DFT results

1. cubic boron antimonide: DFT (PBE) density ρ 5.981 g/cc, average nearest-neighbor distance 2.286 Å, length of lattice vector a 5.280 Å, average distance from the B site to its 4 nearest neighbors 2.286 Å
2. ReLi₄O₄ (space group I4/m): DFT (PBEsol) density ρ 5.277 g/cc, average nearest-neighbor distance 1.892 Å, length of lattice vector a 7.797 Å, cell parameter along the c axis 2.878 Å
3. TiMoTe2Se2 (space group P-6m2): PBE+D3(BJ) density ρ 6.889 g/cc, average nearest-neighbor distance 2.639 Å, length of lattice vector a 3.480 Å, cell parameter along the c axis 12.80 Å, average distance from the Te site to its 3 nearest neighbors 2.712 Å
4. Nb₂LiRbO₆ (space group R3): DFT (PBE) density ρ 3.747 g/cc, average nearest-neighbor distance 2.004 Å, length of lattice vector a 5.365 Å, cell parameter along the c axis 19.96 Å, average distance from the Rb site to its 6 nearest neighbors 2.941 Å
5. YAl3N4 (space group Cm): DFT (PBE) density ρ 3.770 g/cc, average nearest-neighbor distance 1.943 Å, length of lattice vector a 11.92 Å, b 3.292 Å, cell parameter along the c axis 5.763 Å, ∠(a, c) of the conventional cell 118.4 deg
6. Pb2SSe (space group Pmn21): rev-vdW-DF2 density ρ 7.805 g/cc, average nearest-neighbor distance 2.987 Å, length of lattice vector a 4.288 Å, b 12.15 Å, cell parameter along the c axis 4.290 Å, average distance from the Pb site to its 3 nearest neighbors 3.006 Å
7. BiCuLi₂ (space group Fm3̄m): DFT-LDA density ρ 7.587 g/cc, average nearest-neighbor distance 2.731 Å, length of lattice vector a 6.306 Å, average distance from the Cu site to its 8 nearest neighbors 2.731 Å
8. rock salt scandium monosulphide (space group Fm3̄m): DFT (PBEsol) density ρ 3.738 g/cc, average nearest-neighbor distance 2.577 Å, length of lattice vector a 5.153 Å, average distance from the Sc site to its 6 nearest neighbors 2.577 Å [observed: density 3.66 g/cm³ (x-ray), a = 5.19 Å (NaCl type, 298 K)]
9. Hf₂Ti₄C₅ (space group R3̄m): DFT (PBEsol) density ρ 7.484 g/cc, average nearest-neighbor distance 2.111 Å, length of lattice vector a 3.420 Å, cell parameter along the c axis 39.99 Å, average distance from the Ti site to its 4 nearest neighbors 2.060 Å
10. SnGeBi₂Sb₂Se₈ (space group P2): DFT (PBE) density ρ 6.047 g/cc, average nearest-neighbor distance 2.747 Å, length of lattice vector a 7.084 Å, b 8.596 Å, cell parameter along the c axis 7.097 Å, ∠(a, c) of the conventional cell 109.3 deg
11. half-Heusler BiPtDy, (001) in-plane biaxial strain of -0.5%: DFT (PBE) density ρ 12.11 g/cc, average nearest-neighbor distance 2.933 Å, minimum first-shell distance around Dy 2.933 Å, longest Dy bond length in the first coordination shell 2.933 Å
12. LaYAl2O6 (space group P-3m1): DFT (PBE) density ρ 4.876 g/cc, average nearest-neighbor distance 1.959 Å, length of lattice vector a 3.608 Å, cell parameter along the c axis 11.41 Å, average distance from the Al site to its 5 nearest neighbors 1.968 Å
13. Ba3HfZr2O9 (space group Cmmm): DFT (PBEsol) density ρ 6.956 g/cc, average nearest-neighbor distance 2.257 Å, length of lattice vector a 5.910 Å, b 17.73 Å, cell parameter along the c axis 4.178 Å, average distance from the Zr site to its 6 nearest neighbors 2.094 Å
14. Zn₂CoTe₃ (space group Imm2): DFT (PBE) density ρ 5.615 g/cc, average nearest-neighbor distance 2.600 Å, length of lattice vector a 4.318 Å, b 12.91 Å, cell parameter along the c axis 6.073 Å, average distance from the Co site to its 4 nearest neighbors 2.567 Å
15. Fe₂Ca₂OS₂F₂ (space group I4/mmm): DFT (PBEsol) density ρ 4.118 g/cc, average nearest-neighbor distance 2.233 Å, length of lattice vector a 3.836 Å, cell parameter along the c axis 16.99 Å, average distance from the Ca site to its 4 nearest neighbors 2.326 Å
16. TaSi₃C₂Ge₂ (space group Cmm2): r2SCAN meta-GGA density ρ 5.798 g/cc, average nearest-neighbor distance 2.042 Å, length of lattice vector a 6.206 Å, b 7.383 Å, cell parameter along the c axis 5.431 Å, average distance from the Ta site to its 4 nearest neighbors 2.353 Å
17. CuPt-type GaAs₀.₅Sb₀.₅: DFT (PBEsol) density ρ 5.454 g/cc, average nearest-neighbor distance 2.503 Å, length of lattice vector a 4.166 Å, cell parameter along the c axis 20.43 Å, average distance from the Ga site to its 4 nearest neighbors 2.553 Å
18. sulvanite copper niobium selenide: DFT (PBEsol) density ρ 5.678 g/cc, average nearest-neighbor distance 2.432 Å, length of lattice vector a 5.597 Å, average distance from the Se site to its 4 nearest neighbors 2.434 Å [observed: a = 5.655 Å (powder XRD)]
19. skutterudite Ru₄LaP₁₂, (001) in-plane biaxial strain of -1.5%: DFT (PBEsol) density ρ 5.969 g/cc, average nearest-neighbor distance 2.329 Å, minimum first-shell distance around P 2.260 Å, longest P bond length in the first coordination shell 2.346 Å, out-of-plane strain ε_⊥ for the (001) orientation 1.068 %
20. TaHfCN (space group P3m1): DFT (PBE) density ρ 13.92 g/cc, average nearest-neighbor distance 2.236 Å, length of lattice vector a 3.123 Å, cell parameter along the c axis 5.445 Å, average distance from the Ta site to its 6 nearest neighbors 2.236 Å
21. PtCoFe₂ (space group P4mm): DFT (PBEsol) density ρ 12.48 g/cc, average nearest-neighbor distance 2.497 Å, length of lattice vector a 2.698 Å, cell parameter along the c axis 20.05 Å, average distance from the Pt site to its 14 nearest neighbors 2.787 Å
22. SnMgO₂ (space group P6̄m2): DFT (PBE) density ρ 4.550 g/cc, average nearest-neighbor distance 2.262 Å, length of lattice vector a 3.918 Å, cell parameter along the c axis 4.805 Å, average distance from the Sn site to its 5 nearest neighbors 2.318 Å
23. WNbO₅ (space group I4mm): DFT (PBEsol) density ρ 4.622 g/cc, average nearest-neighbor distance 1.873 Å, length of lattice vector a 5.241 Å, cell parameter along the c axis 9.330 Å, average distance from the Nb site to its 5 nearest neighbors 1.929 Å
24. half-Heusler PdScSb: DFT (PBEsol) density ρ 7.285 g/cc, average nearest-neighbor distance 2.724 Å, length of lattice vector a 6.292 Å, average distance from the Pd site to its 8 nearest neighbors 2.724 Å